With DFT-PBE, we obtain for a (11$\bar{2}$0)-oriented Na$_2$TaNbO$_6$ surface (No. 148) (t$_{film}$ = 11.1 Å) a mean distance to the nearest neighbour of 1.978 Å, a distance between the film's outermost nuclei of 10.49 Å and a shortest distance between two atoms of 1.794 Å. Calculations on Ge substituting for P (site 1 of 3) in In2Ga2P3As (R3m) (16.7% Ge) with DFT-PBEsol yield a calculated gap between filled and empty levels of 0.000 eV. With EAM (force field), we obtain for a (001)-oriented gamma′-Cu$_3$Al surface (t$_{film}$ = 13.7 Å) a surface energy of 1.35 J/m2. Calculations on an atomically thin sheet of yttrium monochloride (No. 166) (number of layers: 1) with PBE+D3(BJ) yield a work function of 4.77 eV. Calculations on a neutral P vacancy (next to 3 Ga and 1 P) in Ga2AlP3 (P-1) (24-atom cell, from the pure elements) with DFT-r2SCAN (remark: doubtful: it includes the strain energy of another functional's geometry) yield a formation energy of 2.75 eV. Calculations on HfZrSeS5 (Pm) with HSE06@PBE yield a calculated band gap of 1.37 eV. With DFT-PBE, we obtain for the (100) surface of Zn2SeS (Pmn21) (5.8 Å film) an ionization energy of 6.11 eV. With DFT-r2SCAN, we obtain for Hf$_3$Nb$_5$C$_7$N (No. 38) (remark: doubtful: the cell and its end members may not have kept one structure) an energy of mixing from Hf3Nb5N8 and Hf3Nb5C8 in the Amm2 structure of -31.54 meV/atom. Calculations on Si$_\text{Al}$ in Nb$_4$AlC$_3$ MAX phase (Si doping level: 25%) with vdW-DF-cx yield a density of states within about 0.4 eV of the Fermi level of 0.338 states/eV per atom. Calculations on Ir$_\text{Pt}$ in L12 PtCu$_3$ (substitution level 1/8) with DFT-PBE yield a lattice constant a of 3.724 Å, a mean distance from the doped site to its 12 nearest neighbours of 2.620 Å and a change in volume per atom of -0.268 %. With MS2, we obtain for a (100)-oriented HfSi$_4$C$_5$ surface (No. 82) (t$_{film}$ = 10.6 Å) (remark: doubtful: it includes the strain energy of another functional's geometry) a surface energy of 3.67 J/m2. With DFT (LDA), we obtain for a (001)-oriented NaCl-type rubidium bromide surface (t$_{film}$ = 10.2 Å) an electron affinity of 1.21 eV. Calculations on the (010) surface of BaSeS (Cc) (9.8 Å film) with HSE06@PBE yield a calculated smallest direct gap of 2.186 eV. With HSE06@PBE, we obtain for WMoS$_2$Se$_2$ (No. 6) (remark: doubtful: the step to a band edge, which was taken from another method's bands, may not hold here) a calculated widest gap near the Fermi level of 1.263 eV and a calculated gap between filled and empty levels of 1.263 eV. Experimentally, WMoS2Se2 (alloy, P63/mmc) has an optical gap of 1.74 eV (nanostructure, UV-Vis absorbance). Calculations on a (100)-oriented Hf$_4$ZnSi surface (No. 97) (t$_{film}$ = 6.6 Å) with DFT-PBE yield a mean distance to the nearest neighbour of 2.708 Å, a distance between the film's outermost nuclei of 4.791 Å and a shortest distance between two atoms of 2.631 Å. Calculations on a (11$\bar{2}$0)-oriented CaGa$_2$P$_2$ surface (No. 194) (t$_{film}$ = 7.7 Å) with DFT-PBEsol (remark: doubtful: the gap is so narrow that the bands may be crossed or inverted) yield a calculated band gap of 0.06 eV.